Simulation summary

[r2SCAN meta-GGA] cubic KBaNb₂O₆ (Fm-3m): volume = 13.3 Å^3/atom
[r2SCAN meta-GGA] orthorhombic Mn₃Co₆Ge₂P (Immm): volume = 11.3 Å^3/atom
[r2SCAN+U] rhombohedral MgSn₂VO₆ (R-3): volume = 11.5 Å^3/atom
[r2SCAN meta-GGA] trigonal YZnGaO₄ (P31m): volume = 12.2 Å^3/atom
[r2SCAN meta-GGA] tetragonal CrRu₄Ga₂Al (I4/mmm): volume = 13.3 Å^3/atom
[r2SCAN+rVV10] orthorhombic MoPt₃P₅ (Pnma): volume = 16.0 Å^3/atom
[r2SCAN+rVV10] rhombohedral InZr₃F₁₃ (R-3m): volume = 16.2 Å^3/atom
[r2SCAN+U] Y3NiO6 (Pnnm): volume = 13.8 Å^3/atom
[r2SCAN meta-GGA] hexagonal Nb₆Mn₆Zn₂GeSi₃ (P-6): volume = 15.1 Å^3/atom
[r2SCAN+rVV10] monoclinic Zr₅Se₈ (Cm): volume = 23.6 Å^3/atom
[r2SCAN+rVV10] GaSnTaS5 (P21/c): volume = 22.5 Å^3/atom
[r2SCAN+rVV10] CoAu2Mo2Te5 (P-1): volume = 24.4 Å^3/atom
[r2SCAN+rVV10] Y3HfO(OH)11 (P1): volume = 8.4 Å^3/atom
[r2SCAN meta-GGA] CrS (C2/c): volume = 16.7 Å^3/atom [experiment: CrS (P63/mmc): volume = 14.81 Å³/atom (diffraction)]
[r2SCAN+rVV10] trigonal LiZn₄AlSe₆ (P3): volume = 22.6 Å^3/atom
[r2SCAN+rVV10] LiBaCuGeSe4 (I-4): volume = 24.9 Å^3/atom
[r2SCAN+rVV10] ScTiSbO6 (P-31c): volume = 11.3 Å^3/atom
[r2SCAN meta-GGA] YV5Co3 (Pmm2): volume = 14.2 Å^3/atom
[r2SCAN+rVV10] hexagonal GaO(CO₂)F (P6₃mc): volume = 12.9 Å^3/atom
[r2SCAN meta-GGA] trigonal ordered In₂.₅Al₀.₅O₂ (P-3m1): volume = 16.4 Å^3/atom
[GGA-PBEsol] CrRu (Pmma): volume = 12.4 Å^3/atom
[r2SCAN meta-GGA] monoclinic CaAgTe₂ (C2): volume = 30.1 Å^3/atom
[r2SCAN+U] monoclinic Fe₃OF₇ (P2/m): volume = 12.7 Å^3/atom
[r2SCAN meta-GGA] monoclinic SrAuGaSe₃ (C2/m): volume = 26.4 Å^3/atom